Calculated properties

PBEsol gives Ge5HfN8 in R-3m (remark: doubtful: two programs disagree under PBEsol) a lattice thermal conductivity parallel to c (300 K) of 11.02 W/m·K.
HSE06 predicts that AgCuSc2Se4 in Cm has a mean atomic volume of 22.6 Å³ per atom.
rVV10 predicts that As2SSe2 in R-3m has a lowest zone-center optical phonon frequency (negative if imaginary) of 38.22 1/cm.
r2SCAN+D3(BJ) predicts that Cs2BaZn2Se4 in C2/m has a calculated bandgap of 2.15 eV.
HSE06 predicts that InGd3O in P-4m2 has a magnetization M of 0.00 μB per atom.
HSE06 predicts that HgMg3Se2Te2 in P3m1 has a formation energy of -0.98 eV per atom.
M06 predicts that wurtzite CdS in P63mc (+4.5% biaxial strain in the (0001) plane) has a calculated bandgap of 2.42 eV. Experimentally, unstrained CdS (P63mc) has a band gap of 2.4 eV (bulk).
vdW-DF3-opt2 gives PtCu4 in C2/m a calculated bandgap of 0.00 eV.
r2SCAN gives Pb2PtCaO6 in Cmmm ([100] axis strained by +4.5%, remaining dimensions unchanged) a calculated bandgap of 0.00 eV.
r2SCAN+D3(BJ)-ATM predicts that Ba3SrAsBiO in Imm2 has a formation energy of -1.79 eV per atom.
AFQMC gives Ba2SCl2 in P-3m1 a cohesive energy of 4.583 eV per atom.
LDA predicts that Cs3OI in Pm-3m has a mean atomic volume of 36.0 Å³ per atom.
DD-RSH-CAM gives ordered Sn0.5Si0.5O2 in I-4 a calculated smallest valence-to-conduction band gap at the same k-point of 8.223 eV.
r2SCAN predicts that Zn2CuZr3 in P4/mmm has a N(E) within ~0.2 eV of EF of 0.835 states/eV per atom.
LDA gives SnIn2 in C2/m (remark: without LO-TO splitting) a maximum zone-center phonon frequency (no LO-TO splitting) of 115 1/cm.
PET-MAD-S 1.6 (machine-learned potential) predicts that gallia (Ga2O3) in P63/mmc has a mean atomic volume of 10.2 Å³ per atom. In the lab, Ga2O3 (C2/m) shows a volume of 10.44 Å³/atom (273 K, diffraction).
PBEsol+D3(BJ)-ATM predicts that InIrHfMg in F-43m (remark: doubtful) has a direction-averaged optical dielectric constant of 18.78 and a directionally averaged long-wavelength refractive index of 4.334.
r2SCAN gives V3N in P6322 a mean atomic volume of 11.4 Å³ per atom.
r2SCAN predicts that Ga2ZrMg in P4/mmm has an electron-phonon resistivity at 300 K of 9.1 μΩ-cm.
r2SCAN+rVV10 predicts that Ni5Cr in Cmmm has a formation energy of 0.03 eV per atom.
r2SCAN predicts that Ti3Cr2 in R-3m (remark: without LO-TO splitting) has a maximum zone-center phonon frequency (no LO-TO splitting) of 294 1/cm.
r2SCAN gives silver aluminum ditelluride (AgAlTe2) in Pmn21 a lattice parameter a of 4.428 Å, a lattice parameter b of 8.918 Å, a c-axis lattice parameter of 6.290 Å, a mass per unit volume of 5.215 g/cm3, a mean nearest-neighbour distance of 2.614 Å and a minimum distance from Al to its nearest neighbors of 2.517 Å.
SevenNet-l3i5 (machine-learned potential) gives CsBi2F7 in Cmmm (at 7.5 GPa) a mean atomic volume of 17.9 Å³ per atom.
PBEsol predicts that τ-manganese aluminum (-0.8% equibiaxial strain in (110)) has a N(E) within ~0.2 eV of EF of 0.541 states/eV per atom, an average vF of 4.606 10⁵ m/s, a spin polarisation in the vicinity of the Fermi level of -39.43 %, a maximum site-projected spin moment of 2.287 μB, a strain energy per atom of 1.231 meV per atom and an average in-plane stress (σxx + σyy)/2 (tensile > 0) of -1.834 GPa. Experimentally, unstrained MnAl (τ, P4/mmm) has an ordered moment of 1.94 μB (for Mn).
r2SCAN predicts that Sb2GeO5 in Cmc21 has an ε(0) of 24.6.
PET-OMat-S (machine-learned potential) gives hexagonal dinickel phosphide a mean atomic volume of 11.1 Å³ per atom. In the lab, Ni2P (P-62m) shows a volume of 11.17 Å³/atom (diffraction).
PBEsol+DMFT predicts that Al6Co4NbTa in I4/mmm has a largest local d moment surviving at long times in the paramagnet of 0.208 μB, a maximum equal-time d-shell moment of 1.698 μB and a quasiparticle mass enhancement of 1.367.
MACE-MPA-0 (machine-learned potential) gives MgPb2ZnTe4 in R3m (on the lattice of MgHg2ZnTe4) (remark: without LO-TO splitting) a maximum zone-center phonon frequency (no LO-TO splitting) of 263 1/cm.
mTASK gives Li6S2Se in I4/mmm (remark: doubtful) an electron effective mass of 0.39 m_0.
optB86b-vdW+SOC gives BaMn2BiAs in I4mm (remark: not the ground state) a N(E) within ~0.2 eV of EF of 0.680 states/eV per atom, a maximum site-projected spin moment of 2.225 μB and a largest absolute orbital contribution to an atom's magnetic moment of 0.048 μB.
LDA predicts that AlNi2Mo in P4/mmm has a N(E) within ~0.2 eV of EF of 0.805 states/eV per atom and an average vF of 3.655 10⁵ m/s.
LDA gives GaAlCu2I8 in C2 (remark: doubtful) a hole conductivity effective mass (directional harmonic mean) of 1.557 m_0.